Si5GeSn4 (R3m, #160) was studied in PBEsol, where its cell parameter a equals 4.179 angstrom and its c-axis length equals 51.11 angstrom. Within optB88-vdW, the point defect O_{N} in TiHfCN (R3m, #160) (with 14.3% oxygen) is found to have a D(E) averaged from about 0.4 eV below to about 0.4 eV above EF of 0.313 states/eV per atom. Sc2In3AlN6 (Pm, #6) was studied in PBE0, where its calculated maximum gap around the Fermi energy equals 3.537 eV and its calculated HOMO-LUMO gap equals 3.537 eV. Within PBE+D3(BJ), a two-dimensional crystal of 1T-titanium diselenide (P-3m1, #164) (4 layers thick) is found to have an average nearest-neighbor distance of 2.542 angstrom, a z_max − z_min of the atomic positions of 20.87 angstrom and a mean interlayer spacing ⟨d⟩ of 5.912 angstrom. Within LDA, the (0001) surface plane of epsilon-indium(III) sulfide (8.9 Å thin film) is found to have an ionization energy of 6.99 eV. The point defect v_{Br}^× in strontium hydride bromide (P4/nmm, #129) (24-atom supercell, referenced to the pure elements) was studied in r²SCAN, where its E_f equals 4.38 eV. Zr5CN4 (I4/mmm) was studied in PBE, where its bulk modulus B0 equals 244 GPa. The (11-20) surface plane of wurtzite cadmium sulphide (8.2 Å thin film) was studied in PBE, where its ionization energy equals 6.11 eV. Experimentally, CdS (P63mc) has an ionisation energy of 7.26 eV (photoemission). Within r2SCAN+D4, In4Sb3As (P-43m, #215) is found to have an enthalpy of formation of -0.24 eV/atom. yttrium scandate (P2_1/m, #11) was studied in PBEsol, where its mean atomic volume equals 12.6 Å^3/atom. A sheet of Bi2OS2 (P4/nmm) (2 layers) was studied in r²SCAN, where its harmonic mean of the directional hole effective masses equals 0.102 m₀. A neutral S vacancy in HgZnSSe (R3m) (28-atom cell) was studied in PBEsol, where its average displacement of first-nearest-neighbor atoms away from the defect site equals -0.037 angstrom and its max. displacement of host atoms equals 1.821 angstrom. Within PBE, the point defect v_{Li}^× in lithium chromium oxide (C2/m, #12) (32-atom supercell) is found to have a calculated maximum gap around the Fermi energy of 1.351 eV and a calculated HOMO-LUMO gap of 0.000 eV. The (110) surface of InAlSb2 (I-42d) (4.5 Å film) was studied in HSE06@PBE, where its ionization energy equals 5.25 eV. The point defect H_{i}^× in chalcopyrite beryllium silicon nitride (32-atom supercell, referenced to the pure elements) was studied in PBE+D3(BJ) (remark: doubtful: it includes the strain energy of another functional's geometry), where its E_f equals 3.11 eV. The (100) surface plane of Li2CrF6 (P4_2/mnm, #136) (6.9 Å thin film) was studied in PBEsol, where its E_surf equals 0.89 J/m². Within LAK, S substituting for N (next to 3 Ta and 3 V) in TaNbVN3 (P3m1) (1 in 12) (remark: doubtful: it includes the strain energy of another functional's geometry) is found to have a substitution energy E_sub of 2.16 eV. The (11-20) surface plane of ZnSiCS (R3m, #160) (8.2 Å thin film) was studied in PBEsol, where its average nearest-neighbor distance equals 1.971 angstrom, its distance between the top and bottom atomic planes of the slab equals 7.693 angstrom and its closest atom–atom distance equals 1.760 angstrom. The (11-20) surface of CuSi2P3 (P3m1) (3.7 Å film) was studied in PBE, where its E_surf equals 0.41 J/m². The point defect Ga_{Ni} in Ni4TiSiO8 (F-43m, #216) (1 of 8 replaced) was studied in PBEsol, where its net spin magnetic moment per cell equals 13 μB and its maximum local spin moment equals 1.464 μB. Within PBE, Zn substituting for Al (site 1 of 2) in InGaAlP3 (P3m1) (1 in 6) is found to have a calculated maximum gap around the Fermi energy of 1.091 eV and a calculated HOMO-LUMO gap of 0.000 eV. The (010) surface plane of tantala (Pmmn, #59) (6.5 Å thin film) was studied in PBEsol, where its average nearest-neighbor distance equals 1.926 angstrom, its distance between the top and bottom atomic planes of the slab equals 4.523 angstrom and its closest atom–atom distance equals 1.879 angstrom. TiTaRu2 (P4/mmm, #123) was studied in rVV10, where its D(E) averaged from about 0.2 eV below to about 0.2 eV above EF equals 0.752 states/eV per atom and its average Fermi velocity equals 3.200 10⁵ m/s. ZrSiC2 (P6_3mc, #186) (with +1% equibiaxial strain parallel to (0001) in the ordered crystal's frame) was studied in mBJ, where its calculated maximum gap around the Fermi energy equals 1.528 eV and its calculated HOMO-LUMO gap equals 1.528 eV. Within PBEsol, the (001) surface of orthorhombic NaO4Cl (Cmcm) (7.1 Å film) is found to have an average nearest-neighbor distance of 1.605 angstrom, a distance between the top and bottom atomic planes of the slab of 5.991 angstrom and a closest atom–atom distance of 1.443 angstrom. Within LDA, the (11-20) surface plane of MgZnSe2 (P3m1, #156) (4.1 Å thin film) (remark: doubtful: it includes the strain energy of another functional's geometry) is found to have an E_surf of 0.44 J/m². A two-dimensional crystal of Bi2SSe2 (R-3m, #166) (3 layers thick) was studied in r2SCAN+rVV10, where its calculated Eg^dir equals 0.601 eV. The (10-10) surface plane of In6SbAs2P3 (P31m, #157) (6.5 Å thin film) was studied in revPBE+D3(BJ), where its electron affinity χ equals 3.99 eV. The (110) surface of Ru2ZnSi (P4/mmm) (8.2 Å film) was studied in WC, where its calculated band gap equals 0.00 eV. Within r²SCAN, the (100) surface of Mo2AsP (Pmn21) (6.6 Å film) (remark: doubtful: it includes the strain energy of another functional's geometry) is found to have an E_surf of 1.83 J/m². Within PBEsol, CsRbTl2BrCl5 (Imm2, #44) is found to have a mass density of 4.234 g/cm3, an average nearest-neighbor distance of 2.839 angstrom, a cell parameter a of 7.739 angstrom, a lattice parameter b of 7.889 angstrom, a c-axis length of 11.36 angstrom and a mean separation ⟨d⟩ between cesium and its 12 closest neighbors of 3.960 angstrom. A two-dimensional crystal of Cd2MgZnCl8 was studied in PET-OMat-S (machine-learned potential), where its alloy formation energy referenced to the corresponding CdZnCl4 and CdMgCl4 sheets equals 0.567 meV atom⁻¹.